Mn₅Ni₈Cu₃Ga₄ (No. 107), transition: Curie | PBE force theorem, Monte Carlo | Curie temperature from the magnetic force theorem 559 K
NdMnSi (No. 129) | r2SCAN meta-GGA | ΔH_f -0.62 eV atom⁻¹
Ba3Fe2O5F2 (I4/mmm) | r2SCAN meta-GGA | maximum on-site magnetic moment 3.61 Bohr magnetons | saturation magnetisation μ_0M_s 0.00 T | magnetic energy difference ΔE = E_other − E_FM (lowest-energy other order) -373 meV per magnetic atom
LaMnSbO (No. 129) | DFT (PBE) | computed energy band gap 0.33 eV
HfRe (Pm-3m), partner: sapphire(0001) | r2SCAN meta-GGA | W_adh with a sapphire (0001) substrate from r²SCAN 2.99 J m-2
CsCo2S2 (I4/mmm) | r2SCAN meta-GGA | density ρ 5.03 g/cc | decomposition energy ΔE_d (compound minus competing phases) 46 meV atom⁻¹ | E_coh 3.93 eV atom⁻¹ | density of states at the Fermi level 0.45 per eV per atom
KFeS2 (I-4m2) | r2SCAN meta-GGA | density ρ 2.94 g/cc | E_coh 3.83 eV atom⁻¹ [expt.: KFeS2 (C2/c): density 2.563 g/cm³]
La₂Mn₂O₃Se₂ (No. 139) | HSE06 hybrid DFT | ΔH_f -2.49 eV atom⁻¹
Co2MnAl (Fm-3m) | DFT (PBE) | ΔH_f -0.34 eV atom⁻¹ [expt.: Co2MnAl (alloy, Pm-3m): formation enthalpy -110.4 kJ/mol (298 K, high-temperature direct synthesis calorimetry)]
MnAl (No. 62) | r2SCAN meta-GGA | ΔH_f -0.28 eV atom⁻¹ [expt.: MnAl (phase not stated): formation enthalpy -43.4 kJ/mol]
ZnTh(BO₃)₂ (No. 118) | HSE06 hybrid DFT | computed lowest direct bandgap 5.91 eV
rhombohedral LaFeO₃ | r2SCAN meta-GGA | ΔH_f -2.78 eV atom⁻¹ [expt.: LaFeO3 (Pnma): formation enthalpy -2.801 eV/atom (compiled experimental thermochemistry)]
Sc₂CBr (No. 194) | r2SCAN meta-GGA | magnetic moment per atom 0.10 μ_B/atom
Ba₂MgO₂Cl₂ (No. 139) | r2SCAN meta-GGA | volume per atom 20.4 Å^3/atom
RaFe₂AsP (No. 107), transition: Néel | PBE linear response | Curie-Weiss temperature from linear response -1110 K
La₂Co₁₅Br₂ (No. 147) | DFT (PBE) | density ρ 6.68 g/cc | decomposition energy ΔE_d (compound minus competing phases) 72 meV atom⁻¹ | E_coh 4.81 eV atom⁻¹ | density of states at the Fermi level 0.98 per eV per atom
MnFeCo₂ (No. 225) | r2SCAN meta-GGA | volume per atom 11.5 Å^3/atom
SrH₂SiO₄ (No. 122) | HSE06 hybrid DFT | computed lowest direct bandgap 7.47 eV
BaSrAl₂O₅ (No. 123) | HSE06 hybrid DFT | computed energy band gap 3.34 eV
Ca9Sb2As4O2 (I4/m) | r2SCAN+rVV10 | density ρ 3.66 g/cc | decomposition energy ΔE_d (compound minus competing phases) 37 meV atom⁻¹ | E_coh 4.29 eV atom⁻¹
Be₂CoS₃ (No. 119), double counting: following, kelvin: 600 | PBEsol+DMFT at 600 K | magnetic-ion share of the DMFT DOS at the gap edge where that share is smaller (0 if gapless or if a wide band sets the gap) 44 %
Y₂Mn₂GaSi (No. 99), double counting: fixed, kelvin: 600 | PBEsol+DMFT at 600 K with a fixed double counting | magnetic-ion share of the DMFT DOS at the gap edge where that share is smaller (0 if gapless or if a wide band sets the gap) 0.0 %
B2 ScRu (No. 221) | DFT (PBEsol) | volume per atom 15.9 Å^3/atom [expt.: volume 16.43 Å³/atom (diffraction)]
SrZn(CO₃)₂ (No. 118) | HSE06 hybrid DFT | computed lowest direct bandgap 5.55 eV